Simulation summary

Q: What does PBE give for Hf2SiGe [Pmmm, orthorhombic]?
A: The volume is 18.3 Å³ per atom.

Task: estimate the rev-vdW-DF2 result for PtAs2 [P-3m1, trigonal] (initial symmetry C2/m).
Answer: volume 19.1 Å³ per atom
In the lab, PtAs2 (Pa-3) shows a volume of 17.70 Å³/atom (diffraction).

Q: What does PBE give for HfTiO4 [P2_1/m, monoclinic] (biaxial ε∥ = -2.4%, (010) plane)?
A: The volume is 11.5 Å³ per atom.

Task: estimate the PBEsol result for Pb2BiTaO6 [Amm2] (+3% biaxial strain in the (100) plane).
Answer: volume 17.3 Å³ per atom

Task: estimate the PET-OMat-S (machine-learned potential) result for Ge2Au2Te5 [P-3m1, trigonal].
Answer: volume 26.1 Å³ per atom

Q: What does PBEsol give for Ti2SiGe [Pmmm, orthorhombic]?
A: The volume is 14.9 Å³ per atom.

Task: estimate the PBEsol result for Li2SbNbO6 [P4/m, tetragonal].
Answer: volume 11.2 Å³ per atom

Task: estimate the PET-MAD-S 1.6 (machine-learned potential) result for Pb2CGe [Cm, monoclinic] (biaxial ε∥ = -2%, (100) plane).
Answer: volume 23.9 Å³ per atom